Calculated properties

Within HSE06 hybrid DFT, MgTiIrGa in F-43m (uniaxial [111] strain of +2%, laterally clamped) is found to have a calculated direct band gap of 1.685 eV, an energy difference ΔE with respect to the unstrained lattice of 5.318 meV atom⁻¹ and a stress along the uniaxial loading direction (positive for tension) of 5.793 GPa. Within r2SCAN meta-GGA, MgZnO2 in P-3m1 (uniaxial [0001] strain of +1%, laterally clamped) is found to have a calculated direct band gap of 2.520 eV. Experiment gives MgZnO2 (alloy, P63mc) a band gap of 4.5 eV (film). SrMg2N2 in P-3m1 (-0.75% uniaxial strain along [1-100]) was studied in MN12-SX, where its calculated direct band gap equals 3.088 eV. Hf3PtS7Te in R3m was studied in r²SCAN+rVV10, where its calculated direct band gap equals 0.675 eV. Ba4SeTe3 in Pmmm was studied in vdW-DF3-opt2, where its calculated direct band gap equals 1.513 eV. Within HSE06 hybrid DFT, GaAl2BP4 in P3m1 is found to have a calculated direct band gap of 1.574 eV. Within r2SCAN meta-GGA, BiScS3 in P21/m is found to have a calculated direct band gap of 1.978 eV. Within SOGGA11-X, CaO2 in C2/c is found to have a calculated direct band gap of 7.936 eV. Al3As2Sb in Imm2 (+4.5% (010) biaxial strain, out-of-plane dimension fixed) was studied in HSE06 hybrid DFT, where its calculated direct band gap equals 1.525 eV. Within GW (G0W0@r²SCAN), N in P-1 is found to have a calculated direct band gap of 13.75 eV. As measured, N2 (Pa-3) has an optical gap of 8.5 eV (film, 6 K, VUV absorption). TlCdRhCl6 in P312 was studied in HSE06 hybrid DFT, where its calculated direct band gap equals 3.416 eV. Within DD-r²SCANH, Zn4O3S in I-42m is found to have a calculated direct band gap of 2.963 eV. Rb2Na2SeTe in P4mm (on the lattice of Cs2Na2SeTe) was studied in TASK, where its calculated direct band gap equals 4.269 eV. GaAlN2 in Cm (+0.75% uniaxial deformation along [100]) was studied in HSE06 hybrid DFT, where its calculated direct band gap equals 4.241 eV. Within HSE06@PBE, alpha-OsP4 in P21/c is found to have a calculated direct band gap of 1.750 eV. Experiment gives OsP4 (h, triclinic, P-1) a band gap of 0.6 eV (powder, 450 to 500 K, thermal gap, twice the resistivity activation energy, resistivity vs temperature). Within DFT-LDA, AgInTe2 in I-42d (-2.4% biaxial strain in the (100) plane) (remark: doubtful: the gap is so narrow that the bands may be crossed or inverted) is found to have a calculated direct band gap of 0.050 eV. As measured, unstrained AgInTe2 (I-42d) has a smallest direct gap of 1.12 eV (300 K, absorption). ScTaO4 in I41md was studied in HSE06 hybrid DFT, where its calculated direct band gap equals 5.103 eV. Within HSE06 hybrid DFT, NaMgAsO4 in I-4 (at p = 20 GPa) is found to have a calculated direct band gap of 6.397 eV. Within HISS, Zn3MoN4 in I-42m is found to have a calculated direct band gap of 3.643 eV, a shear modulus (VRH average) of 74.24 GPa, an isotropic Young's modulus in the Voigt–Reuss–Hill (VRH) scheme of 194.4 GPa, an elastic constant C11 of 236.1 GPa, an elastic constant C12 of 134.8 GPa and an elastic constant C13 of 139.0 GPa. Ga2AsSb in P3m1 (at 2 GPa) was studied in HSE06 hybrid DFT, where its calculated direct band gap equals 0.264 eV. In experiments on GaAs0.5Sb0.5 (alloy, F-43m) at ambient pressure, the band gap is 0.81 eV. Within RS-DDH, CaCu2SiS4 in I-42m (+1.6% uniaxial strain along [100]) is found to have a calculated direct band gap of 3.401 eV. Within PBEsol0, Be2SSe in P-4m2 ((100) plane strained biaxially by +2%) is found to have a calculated direct band gap of 4.189 eV. Cu2ZnZrSe4 in I-42m was studied in HSE06 hybrid DFT, where its calculated direct band gap equals 1.821 eV. Li4SrBi2 in R-3m was studied in DFT-LDA, where its calculated direct band gap equals 0.955 eV.